Simulation summary

Task: estimate the r²SCAN result for MgIn₂Se₄ (magnesium indium selenide) (#82).
Answer: static dielectric constant 8.9

Task: estimate the HSE result for Mg₃SSeTe (#44).
Answer: calculated smallest direct gap 2.945 eV

Task: estimate the HSE result for Mo₃TiZr₂N₆ (#149).
Answer: calculated band gap 0.00 eV

Task: estimate the PET-MAD-S 1.6 (machine-learned potential) result for AgSeF₆ (#225) (at the lattice parameters of AgTeF₆).
Answer: lowest optical phonon at the zone centre (negative if imaginary) 57.58 cm⁻¹

Q: What does rev-vdW-DF2 give for BaCa3Te4 (P4/mmm)?
A: The volume is 35.3 Å³ per atom.

When unstrained SnNi3 (Fm-3m) is measured, the volume is 13.37 Å³/atom (diffraction).
Q: What does r2SCAN+rVV10 give for SnNi₃ (#139) (-3% (110) biaxial strain)?
A: The volume is 12.1 Å³ per atom.

Q: What does mBEEF give for LiPbP (P4/nmm)?
A: The calculated band gap is 0.55 eV.

Task: estimate the r²SCAN result for TlAsF₆ (thallium(I) hexafluoroarsenate) (#166) (at the lattice parameters of TlSbF₆).
Answer: mean distance to the nearest neighbour 1.910 Å and mean distance from the As site to its 6 nearest neighbours 1.744 Å

Q: What does vdW-DF give for InBNAs (#38)?
A: The calculated smallest direct gap is 1.158 eV.

Task: estimate the GGA-PBEsol result for SrCaAg2 (P4/mmm).
Answer: bulk modulus 36 GPa

Q: What does SOGGA11 give for AgCuAl2S4 (I-42m)?
A: The hole mass (harmonic mean over directions) is 0.585 m_e.

Task: estimate the AM05 result for Zn₂AuCaGe (#107).
Answer: formation energy -0.45 eV per atom

Experimentally, InPO4 (Cmcm) has a bulk modulus of 97 GPa (powder, synchrotron XRD in a diamond anvil cell).
Task: estimate the SevenNet-0+D3(BJ) (machine-learned potential) result for InPO₄ (indium orthophosphate) (#20).
Answer: bulk modulus 15 GPa

Q: What does AM05 give for Ba₂SH₂ (#164) (at p = 1.5 GPa)?
A: The calculated band gap is 2.10 eV.

Q: What does r²SCAN give for GaIn₂BSb₂As₂ (#25) (at the lattice parameters of In₂GaBSb₂P₂)?
A: The density of states within about 0.2 eV of the Fermi level is 0.085 states/eV per atom.

Task: estimate the PET-MAD-S 1.6 (machine-learned potential) result for ZnMg₂O₃ (#139) (-2.4% uniaxial strain parallel to [110]).
Answer: mean lattice thermal conductivity at 300 K 19.47 W/(m K), lattice thermal conductivity across the c axis at 300 K 21.95 W/(m K) and mean lattice thermal conductivity at 300 K with a single isotope of each element 20.26 W/(m K)

Task: estimate the DFT-LDA result for InNi₃Zn₂ (#166).
Answer: volume 13.5 Å³ per atom

Task: estimate the r²SCAN result for VZr₂B₄ (#71).
Answer: lattice constant a 3.122 Å, lattice constant b 3.353 Å, lattice constant c 14.76 Å, density 5.946 g/cm³, mean distance to the nearest neighbour 2.039 Å and shortest distance from B to its first shell of neighbours 1.726 Å

Task: estimate the DFT-LDA result for YAgOSe (R-3m).
Answer: electron effective mass 0.31 electron masses

Q: What does MS-B86bl give for Ni₂ZrP₂ (#139) (+0.5% (100) biaxial strain)?
A: The density of states within about 0.2 eV of the Fermi level is 0.346 states/eV per atom, the energy relative to the unstrained cell is 0.722 meV/atom and the mean in-plane stress, positive in tension is 1.747 GPa.

Task: estimate the HSE result for Cu2CdI4 (I-42m).
Answer: lowest optical phonon at the zone centre (negative if imaginary) 44.86 cm⁻¹

Task: estimate the DFT-LDA result for AgH₂N (#113).
Answer: formation energy 0.06 eV per atom

Task: estimate the r²SCAN result for Zr2PdAu3 (P4mm).
Answer: volume 18.3 Å³ per atom

Task: estimate the DFT-LDA result for SnGe₃SeTe₃ (#6) (-0.5% (001) biaxial strain).
Answer: volume 26.5 Å³ per atom